DFT results

With DFT (PBE), we obtain for rutile WO₂ [P4₂/mnm] a volume of 11 Å³ per atom. In experiments on WO2 (P21/c), the volume is 11.09 Å³/atom (diffraction). With RPBE, we obtain for FeIr₂Ni [P4/mmm] (remark: not the ground state) a volume of 13 Å³ per atom. With DFT (PBEsol), we obtain for Sr₂TiSnO₆ [I4/m] (-0.8% uniaxial strain along [100]) a volume of 12 Å³ per atom. Calculations on MgI₂ [P4/mmm] with PBE+D3(BJ) yield a volume of 47 Å³ per atom. In the lab, MgI2 (P-3m1) shows a volume of 34.18 Å³/atom (150 K, diffraction). With rev-vdW-DF2, we obtain for VMoSSe₃ [P3m1] a volume of 20 Å³ per atom. Calculations on Co₃PdSi₄ [R3] (+1% uniaxial strain along [0001]) with r2SCAN meta-GGA yield a volume of 11 Å³ per atom. With DFT (PBE), we obtain for Sn3Ge3N8 [C2] (+1% uniaxial strain along [100]) a volume of 13 Å³ per atom. With DFT (PBE), we obtain for AgLiSb₂F₁₂ [R3̄m] (at 7.5 GPa) a volume of 16 Å³ per atom. Calculations on TiO₂ [P3₁21] with MACE-MPA-0 (machine-learned potential) yield a volume of 20 Å³ per atom. When TiO2 (P42/mnm) is measured, the volume is 10.38 Å³/atom (diffraction). Calculations on WAl₂ [Cmmm] with DFT (PBE) yield a volume of 15 Å³ per atom. With revPBE, we obtain for NbP [I4₁md] a volume of 16 Å³ per atom. With PBE+U, we obtain for EuRuGe₂ [Pnma] a volume of 21 Å³ per atom. With PBE+D3(BJ), we obtain for PbHgSe2 [R3m] a volume of 32 Å³ per atom. Calculations on Ga2TeSe [R3m] with PBE+D3 yield a volume of 28 Å³ per atom. With DFT (PBE), we obtain for ordered AlIn₀.₅Ga₀.₅O₃ [P6̄m2] a volume of 11 Å³ per atom. Calculations on Zn₆STe₅ [Cm] with PET-OMat-S (machine-learned potential) yield a volume of 28 Å³ per atom.